formula & symmetry & system & method & result & experiment \\
\hline
monoclinic ZrCu$_2$CaS$_4$ & Pc, #7 & ε$_{biax}$ = +2.4% in the (100) plane & PBEsol & lattice constant a 6.132 Å; lattice constant b 6.938 Å; lattice constant c 6.664 Å; density 4.559 g/cm³; mean distance to the nearest neighbour 2.354 Å; shortest distance from Zr to its first shell of neighbours 2.544 Å & - \\
WMo & Cmme & +1.5% biaxial strain in the (001) plane & PBEsol & lattice constant a 3.185 Å; lattice constant b 4.510 Å; lattice constant c 8.767 Å; density 14.76 g/cm³; mean distance to the nearest neighbour 2.703 Å; shortest distance from W to its first shell of neighbours 2.709 Å & - \\
orthorhombic VGeSi & F222, #22 & ε$_{biax}$ = +2.4% in the (010) plane & PBE & lattice constant a 4.797 Å; lattice constant b 8.160 Å; lattice constant c 8.751 Å; density 5.881 g/cm³; mean distance to the nearest neighbour 2.581 Å; shortest distance from Ge to its first shell of neighbours 2.575 Å & - \\
Mg2Fe2AuGa7 & C2/c & - & PBE & lattice constant a 9.093 Å; lattice constant b 9.590 Å; lattice constant c 9.671 Å; β of the conventional cell 91.70 ° & - \\
WC-type niobium(III) nitride & P$\bar{6}$m2, #187 & ε$_{biax}$ = +1% in the (0001) plane & PBE & lattice constant a 2.989 Å; lattice constant c 2.871 Å; density 7.990 g/cm³; mean distance to the nearest neighbour 2.245 Å; shortest distance from Nb to its first shell of neighbours 2.245 Å; longest distance from Nb to its first shell of neighbours 2.245 Å & unstrained NbN (P-6m2): a = 2.94, c = 2.79 Å (diffraction); unstrained NbN (δ, cubic, B1 (rock-salt), Fm-3m): density 8.47 g/cm³ (calculated from X-ray lattice constants) \\
tetragonal Zr$_2$N & P4$_2$/mnm, #136 & - & PBEsol & lattice constant a 5.361 Å; lattice constant c 3.270 Å; density 6.943 g/cm³; mean distance to the nearest neighbour 2.246 Å & - \\
monoclinic Mo$_2$W$_2$Se$_7$Te & Pm, #6 & ε$_{biax}$ = +2% in the (001) plane & PBE+D3(BJ) & lattice constant a 5.836 Å; lattice constant b 3.373 Å; lattice constant c 12.81 Å; density 8.162 g/cm³; mean distance to the nearest neighbour 2.560 Å; shortest distance from Mo to its first shell of neighbours 2.543 Å & - \\
LaBiAl2O6 & R32 & +1.5% biaxial strain in the (0001) plane & PBE & lattice constant a 5.494 Å; lattice constant c 13.05 Å; density 7.271 g/cm³; mean distance to the nearest neighbour 2.045 Å; shortest distance from O to its first shell of neighbours 1.939 Å; longest distance from O to its first shell of neighbours 1.953 Å & - \\
hexagonal MnCaN$_2$ & P6$_3$/mmc, #194 & ε$_{biax}$ = +0.5% in the (11$\bar{2}$0) plane & PBE & lattice constant a 3.091 Å; lattice constant c 10.68 Å; density 4.642 g/cm³; mean distance to the nearest neighbour 2.149 Å; shortest distance from Mn to its first shell of neighbours 2.062 Å; longest distance from Mn to its first shell of neighbours 2.071 Å & - \\
hexagonal zirconium(IV) carbide & P6$_3$/mmc, #194 & at 5 GPa & r2SCAN & lattice constant a 3.343 Å; lattice constant c 5.276 Å; density 6.714 g/cm³; mean distance to the nearest neighbour 2.338 Å; shortest distance from Zr to its first shell of neighbours 2.338 Å; longest distance from Zr to its first shell of neighbours 2.338 Å & ZrC (Fm-3m) at ambient pressure: density 6.73 g/cm³ \\
B2 AlSc & - & ε$_{biax}$ = +1.5% in the (111) plane & PBEsol & lattice constant a 3.376 Å; density 3.105 g/cm³; mean distance to the nearest neighbour 2.891 Å; shortest distance from Sc to its first shell of neighbours 2.891 Å; longest distance from Sc to its first shell of neighbours 2.935 Å; strain normal to the (111) plane -0.190 % & unstrained AlSc (CsCl type, Pm-3m): a = 3.45 Å (298 K) \\
monoclinic PbMn$_2$LiF$_9$ & C2/c, #15 & - & PBE+U & lattice constant a 6.802 Å; lattice constant b 13.97 Å; lattice constant c 7.637 Å; β of the conventional cell 90.90 ° & - \\
tetragonal CuY$_2$O$_4$ & I4/mmm, #139 & at 4 GPa & PBEsol & lattice constant a 3.801 Å; lattice constant c 11.42 Å; density 6.147 g/cm³; mean distance to the nearest neighbour 2.079 Å; shortest distance from Cu to its first shell of neighbours 1.901 Å; longest distance from Cu to its first shell of neighbours 1.901 Å & CuY2O4 (I4/mmm) at ambient pressure: a = 3.86, c = 11.72 Å (powder, X-ray diffraction) \\
monoclinic V$_3$ZrO$_8$ & C2/m, #12 & -3% [010] uniaxial strain & PBEsol & lattice constant a 9.237 Å; lattice constant b 5.738 Å; lattice constant c 4.670 Å; density 4.993 g/cm³; mean distance to the nearest neighbour 1.912 Å; shortest distance from Zr to its first shell of neighbours 2.056 Å & - \\
tetragonal ZrTi$_2$Sr$_3$O$_9$ & P4/mmm, #123 & - & PBE & lattice constant a 4.036 Å; lattice constant c 12.01 Å; density 5.041 g/cm³; mean distance to the nearest neighbour 2.142 Å; shortest distance from Ti to its first shell of neighbours 1.927 Å; longest distance from Ti to its first shell of neighbours 2.018 Å & - \\
Hg4Te3Se & P-43m & - & r2SCAN & lattice constant a 6.484 Å; density 7.700 g/cm³; mean distance to the nearest neighbour 2.766 Å & - \\